formula & symmetry & system & method & remark & result & experiment \\
\hline
Sc$_{5}$AsS$_{4}$ & Immm & - & DFT-r2SCAN & - & elastic Debye temperature 493.2 K & - \\
In$_{3}$AlP$_{2}$Sb$_{2}$ & Amm2 & +2% [100] uniaxial strain & PET-OMAD-S (machine-learned potential) & - & energy relative to the unstrained cell 2.367 meV/atom; uniaxial stress, positive in tension 1.319 GPa & - \\
MnPd$_{4}$CuGa$_{2}$ & P4/mmm & at p = 1.5 GPa & v2-sregTM & - & density of states within about 0.4 eV of the Fermi level 0.390 states/eV per atom; largest spin moment on one atom 3.797 μB & - \\
Ti3Ni4Ge2Si2 & Immm & - & SevenNet-0 (machine-learned potential) & - & lowest optical phonon at the zone centre (negative if imaginary) 63.39 cm⁻¹ & - \\
ZnWO4 & P2/c & +1% biaxial strain in the (010) plane & DFT-HSE06 & - & lattice constant a 4.752 Å; lattice constant b 5.685 Å; lattice constant c 4.979 Å; density 7.735 g/cm³; mean distance to the nearest neighbour 1.874 Å; shortest distance from O to its first shell of neighbours 1.788 Å & ZnWO4 (P2/c): a = 4.698, b = 5.722, c = 4.928 Å (powder XRD, on the paper's own axes); unstrained ZnWO4 (sanmartinite, P2/c): density = 7.872 g/cm³ (X-ray density) \\
C$_{10}$H$_{24}$Cu$_{2}$N$_{4}$O$_{8}$ & P$\bar{1}$ & at p = 2 GPa & rVV10 & not the ground state; doubtful: two programs disagree under rVV10 & calculated band gap 0.64 eV & - \\
M-type LuTaO$_{4}$ & C2/c & -1% (001) biaxial strain & DFT-r2SCAN & - & hole mass (harmonic mean over directions) 1.811 m_e; energy relative to the unstrained cell 2.443 meV/atom; mean in-plane stress, positive in tension -2.814 GPa & - \\
KMoOsO6 & P-31m & - & DFT-PBEsol & doubtful & energy of formation -1.61 eV per atom & - \\
TaOsAgO$_{6}$ & P312 & -2% (0001) biaxial strain & DFT-r2SCAN & - & lattice constant a 5.123 Å; lattice constant c 4.921 Å; density 8.536 g/cm³; mean distance to the nearest neighbour 1.990 Å; shortest distance from Ag to its first shell of neighbours 2.322 Å; longest distance from Ag to its first shell of neighbours 2.322 Å & - \\
Cr2GaC MAX phase & P63/mmc & -1% biaxial strain in the (0001) plane & DFT-PBEsol & - & density of states within about 0.2 eV of the Fermi level 0.774 states/eV per atom; energy relative to the unstrained cell 2.247 meV/atom; mean in-plane stress, positive in tension -3.553 GPa & - \\
Pd$_{6}$FeAl$_{2}$ & Fmmm & - & SevenNet-0 (machine-learned potential) & doubtful: it relaxed to a cell whose proportions differ from the given one's by over 8% & volume 14.6 Å³ per atom & - \\
Mn3CoGa4 & P4/mmm & on the lattice of Mn3CoAl4 & DFT-r2SCAN & doubtful & mean distance to the nearest neighbour 2.558 Å; mean distance from the Ga site to its first shell of neighbours 2.655 Å & - \\